Simulation summary

- CsCdP (P6₃/mmc, no. 194): DFT-HSE06 theoretical minimum vertical gap between the valence and conduction bands 0.97 eV, theoretical Eg^SOC 0.94 eV, theoretical density 4.65 g/cm3, decomposition energy (negative if stable) 13 meV per atom
- La3Sc2Ga3O12 (Ia-3d): DFT-HSE06 theoretical minimum vertical gap between the valence and conduction bands 5.02 eV, theoretical Eg^SOC 4.99 eV
- spinel zinc chromite: DFT-HSE06 theoretical minimum vertical gap between the valence and conduction bands 4.59 eV
- MgTiF₆ (magnesium hexafluorotitanate) (R3̄, no. 148): r2SCAN+U+rVV10 theoretical minimum vertical gap between the valence and conduction bands 5.58 eV
- NaPH2 (C2/c): DFT-HSE06 theoretical minimum vertical gap between the valence and conduction bands 3.26 eV
- GeNbO4 (I41/amd): DFT-HSE06 theoretical minimum vertical gap between the valence and conduction bands 2.21 eV
- ordered CdTe₀.₈Se₀.₂ (P3m1, no. 156): DFT-HSE06 theoretical minimum vertical gap between the valence and conduction bands 1.17 eV; vs experiment: CdTe0.8Se0.2 (alloy, F-43m): band gap = 1.43 eV (photoluminescence)
- Cd₂ScSbO₆ (R3, no. 146): DFT-HSE06 theoretical minimum vertical gap between the valence and conduction bands 3.64 eV, theoretical Eg^SOC 3.63 eV
- SrP (P6̄2m, no. 189): DFT-HSE06 theoretical minimum vertical gap between the valence and conduction bands 1.84 eV
- cubic double perovskite barium zinc tungstate: r2SCAN0 theoretical minimum vertical gap between the valence and conduction bands 5.72 eV, theoretical density 7.79 g/cm3, decomposition energy (negative if stable) -20 meV per atom
- Li₂HgSiTe₄ (I4̄2m, no. 121): DFT-HSE06 theoretical minimum vertical gap between the valence and conduction bands 1.61 eV, theoretical Eg^SOC 1.33 eV, theoretical density 5.14 g/cm3, decomposition energy (negative if stable) 5 meV per atom
- Suzuki-type Na₆MgBr₈: DFT-HSE06 theoretical minimum vertical gap between the valence and conduction bands 5.42 eV, theoretical density 3.14 g/cm3, decomposition energy (negative if stable) -3 meV per atom
- MgFeCrO₄ (P4₁22, no. 91): r2SCAN+U theoretical minimum vertical gap between the valence and conduction bands 2.02 eV
- monoclinic LiYO₂: DFT-HSE06 theoretical minimum vertical gap between the valence and conduction bands 5.81 eV
- Cu3SbSe3 (Pnma): HSE06+D3 theoretical minimum vertical gap between the valence and conduction bands 1.67 eV, theoretical density 6.65 g/cm3, decomposition energy (negative if stable) 5 meV per atom
- Ca3Ac2Si4 (P21/c): DFT-HSE06 theoretical minimum vertical gap between the valence and conduction bands 0.54 eV
- lithiowodginite (LiTa₃O₈): DFT-HSE06 theoretical minimum vertical gap between the valence and conduction bands 5.09 eV
- Ca4HfZrO8 (Pbam): DFT-HSE06 theoretical minimum vertical gap between the valence and conduction bands 5.44 eV, theoretical Eg^SOC 5.44 eV
- MgGa₂Te₄ (I4̄, no. 82): DFT-HSE06 theoretical minimum vertical gap between the valence and conduction bands 2.44 eV
- CsNdZnTe₃ (Cmcm, no. 63): DFT-HSE06 (remark: 4f levels left out) theoretical minimum vertical gap between the valence and conduction bands 2.11 eV
- Ca4As2S (I-42d): DFT-HSE06 theoretical minimum vertical gap between the valence and conduction bands 2.38 eV
- AcAlO₃ (Pm3̄m, no. 221): DFT-r2SCAN theoretical minimum vertical gap between the valence and conduction bands 4.74 eV
- Pb₂YSbO₆ (C2/c, no. 15): DFT-r2SCAN theoretical minimum vertical gap between the valence and conduction bands 3.31 eV
- MgZrO₃ (magnesium zirconate) (R3̄, no. 148): DFT-HSE06 theoretical minimum vertical gap between the valence and conduction bands 6.24 eV
- Zn₂BeO₃ (Imm2, no. 44): DFT-HSE06 theoretical minimum vertical gap between the valence and conduction bands 3.56 eV
- CdZn4Se5 (I-4): DFT-HSE06 theoretical minimum vertical gap between the valence and conduction bands 2.18 eV; vs experiment: Cd0.2Zn0.8Se (alloy, zincblende, F-43m): band gap = 2.37 eV (film, 300 K, spectroscopic ellipsometry)
- Sr₂La₂O₅ (C2/c, no. 15): DFT-HSE06 theoretical minimum vertical gap between the valence and conduction bands 4.61 eV, theoretical Eg^SOC 4.51 eV
- Sc2TeSe2 (Immm): DFT-HSE06 theoretical minimum vertical gap between the valence and conduction bands 2.09 eV
- Rh₃Ge₅ (P2₁/c, no. 14): DFT-HSE06 theoretical minimum vertical gap between the valence and conduction bands 0.42 eV
- Ag₂RuF₆ (C2/m, no. 12): DFT-HSE06 theoretical minimum vertical gap between the valence and conduction bands 2.44 eV
- Sr₅Cr₂N₇ (P1̄, no. 2): DFT-r2SCAN theoretical minimum vertical gap between the valence and conduction bands 1.11 eV
- K₃Sc(BO₃)₂ (Pnnm, no. 58): r2SCAN0 theoretical minimum vertical gap between the valence and conduction bands 5.99 eV, theoretical density 2.92 g/cm3, decomposition energy (negative if stable) -16 meV per atom